Benchmark for 1T-Gd2CCl2

Volume: calculated: SevenNet-l3i5+D3(BJ) (machine-learned potential) 22.14 Å³/atom; HSE06+D3(BJ) 21.69 Å³/atom; rVV10 22.75 Å³/atom; LDA+U 21.4 Å³/atom; r2SCAN+rVV10 22.45 Å³/atom; PET-OMat-S+D3(BJ) (machine-learned potential) 21.99 Å³/atom; r2SCAN+D3(BJ) 22.33 Å³/atom | lab: 23.20 Å³/atom (diffraction)
Band gap: calculated: HISS 1.30 eV; HSE06 1.45 eV; r2SCAN+rVV10 1.00 eV; r2SCAN+D3(BJ) 0.63 eV; HSE06+D3(BJ) 1.00 eV; LDA 0.43 eV; TASK 1.01 eV; r2SCAN+SOC 0.67 eV; rVV10 0.42 eV; LDA+U 0.29 eV | lab: 0.39 eV (layered trigonal MXene-type, powder, UV-vis-NIR diffuse reflectance)
Lattice constant c: calculated: rVV10 9.188 Å | lab: 9.459 Å (diffraction)
Lattice constant a: calculated: rVV10 3.781 Å | lab: 3.763 Å (diffraction)